Calculated properties

formula & symmetry & case & functional & remark & result & measured \\
\hline
87R-SiC & - & +0.75% uniaxial strain along [1-100] & HSE06 & - & volume 10 Å³ per atom & unstrained SiC (R3m): volume 10.35 Å³/atom (diffraction) \\
C$_{4}$N$_{5}$S$_{3}$ & P$\bar{1}$ & at 4.5 GPa & r2SCAN & - & electronic density of states near the Fermi level (within about 0.4 eV) 0.143 states/eV per atom & - \\
wurtzite AlP & - & -1.5% biaxial strain in the (0001) plane & GLLB-SC & doubtful & electron effective mass 0.39 m0 & - \\
C$_{16}$H$_{11}$BrO & P2$_{1}$/c & at 3 GPa & rVV10 & doubtful: the cell isn't fully relaxed & theoretical bandgap 1.6 eV & - \\
Al$_{6}$Ga$_{2}$Mn & P$\bar{6}$ & - & HISS & doubtful: it includes the strain energy of another functional's geometry & energy relative to the P$\bar{6}$2m ordering with 0% unlike pairs 74.13 meV per atom & - \\
ZrCo2Sb2 & P-3m1 & at 6 GPa & PET-OMAD-S (machine-learned potential) & - & volume 17 Å³ per atom & - \\
Mg$_{2}$Au$_{4}$Y & I4/mmm & - & r2SCAN & - & ρ$_{calc}$ 11.43 g/cm3; average nearest-neighbor distance 2.812 Å; length of lattice vector a 6.958 Å; lattice constant c 5.554 Å; average Mg-site bond length (10 nearest neighbors) 2.848 Å & - \\
SnTi$_{4}$S$_{7}$Se$_{3}$ & P3m1 & - & rev-vdW-DF2 & - & volume 21 Å³ per atom & - \\
PdMoTi$_{2}$ & P4/mmm & - & PBEsol & - & theoretical bandgap 0.0 eV & - \\
Ga$_{2}$MgSiAs$_{4}$ & C2 & - & LC-ωPBE & doubtful: it includes the strain energy of another functional's geometry & ΔE relative to the I$\bar{4}$2m configuration 29.65 meV per atom & - \\
LiVRuSi & F-43m & - & LDA & - & volume 12 Å³ per atom & - \\
Al$_{6}$N$_{2}$P$_{3}$Sb & Pm & - & MACE-MPA-0 (machine-learned potential) & - & heat of formation -0.6 eV atom⁻¹ & - \\
D022 VPt3 & I4/mmm & -3% uniaxial strain along [001], other dimensions held & PBEsol & - & electronic density of states near the Fermi level (within about 0.2 eV) 0.943 states/eV per atom; mean Fermi speed 2.953 10⁵ m/s; electron spin polarization in an energy window around E$_{F}$ 12.44 %; maximum spin magnetic moment on a single atom 0.191 μ_B; energy difference ΔE with respect to the unstrained lattice 16.46 meV per atom; uniaxial stress (tension positive) -12.44 GPa & unstrained VPt3 (phase not stated): ordered moment 1 μB (for V, 1.7 K, atomically ordered) \\
SnFeTl$_{2}$Te$_{4}$ & I$\bar{4}$2m & - & r2SCAN & - & maximum spin magnetic moment on a single atom 3.391 μ_B & - \\
Ta4IrAu3Al4 & Amm2 & at 10 GPa & PBEsol & - & electronic density of states near the Fermi level (within about 0.4 eV) 0.522 states/eV per atom & - \\
Ga$_{2}$ZnRh$_{4}$Mg & P4/mmm & P4/mmm order with 100% unlike pairs & PBEsol+DMFT & - & theoretical bandgap 0.0 eV & - \\
Ga$_{6}$AsSb$_{5}$ & C222 & - & PET-MAD-S 1.6 (machine-learned potential) & - & volume 28 Å³ per atom & - \\
TaNb3As4 & P21/m & at 3 GPa & PBEsol & - & electronic density of states near the Fermi level (within about 0.4 eV) 0.468 states/eV per atom & - \\
Pt4Pd4Ga & I4/mmm & - & HSE06 & - & electronic density of states near the Fermi level (within about 0.2 eV) 0.671 states/eV per atom & - \\
Ti$_{3}$HfSi$_{2}$C$_{6}$ & P3m1 & - & HSE06 & - & theoretical bandgap 1.4 eV & - \\
MoSe$_{2}$ & P$\bar{6}$m2 & at 1.5 GPa & PBEsol & - & electron effective mass 0.59 m0 & MoSe2 (1H monolayer, P63/mmc): electron mass 0.8 m_e (monolayer, temperature dependence of Shubnikov-de Haas oscillation amplitude) \\
AgCuBa$_{2}$Sb$_{2}$ & P$\bar{6}$m2 & +2% uniaxial strain along [11-20], other dimensions held & HSE06 & - & theoretical bandgap 0.4 eV & - \\
Ga$_{2}$MgTe$_{4}$ & Ama2 & - & r2SCAN & - & photon energy at which the absorption coefficient reaches 10 μm⁻¹ 2.108 eV; reflectivity at 589 nm 30.89 %; 589 nm refractive index 3.435; optical constant k at λ = 589 nm 0.462; 193 nm refractive index 1.612; optical constant k at λ = 193 nm 2.208 & - \\
Bi$_{2}$GdO$_{4}$Cl & P4/mmm & -1% biaxial strain in the (001) plane & LDA (VWN) & - & maximum spin magnetic moment on a single atom 6.897 μ_B & - \\
C$_{32}$H$_{30}$O$_{8}$S$_{2}$ & P$\bar{1}$ & at 1.5 GPa & PBEsol+D3(BJ) & - & m$_{h}$* (harmonic average over directions) 5.403 m0 & - \\
HfNbCoSi2 & C2/m & -3% biaxial strain in the (010) plane & PBEsol & - & electronic density of states near the Fermi level (within about 0.2 eV) 0.576 states/eV per atom; energy difference ΔE with respect to the unstrained lattice 26.95 meV per atom; mean in-plane stress (negative in compression) -10.22 GPa & - \\
C17H22O5S & P1 & at 6 GPa & r2SCAN+D3(BJ) & doubtful: the cell isn't fully relaxed & m$_{h}$* (harmonic average over directions) 2.615 m0 & - \\
SnVW$_{2}$S$_{8}$ & Imm2 & -1.5% biaxial strain in the (010) plane & BEEF-vdW & - & theoretical bandgap 0.0 eV & - \\
Hf2ZrGeS8 & Cmmm & - & SevenNet-l3i5 (machine-learned potential) & - & lowest zone-centre optic mode frequency (negative when imaginary) 21.22 cm-1 & - \\
Fe$_{3}$N$_{2}$ & R$\bar{3}$c & - & r2SCAN & - & heat of formation 0.4 eV atom⁻¹ & - \\
VHfS$_{4}$ & C2/m & - & LAK & doubtful: it includes the strain energy of another functional's geometry & heat of formation -1.4 eV atom⁻¹ & - \\
NpRh2Ge2 & I4/mmm & +3% uniaxial strain along [001] & r2SCAN & - & net magnetic moment μ 0.9 Bohr magnetons per atom & - \\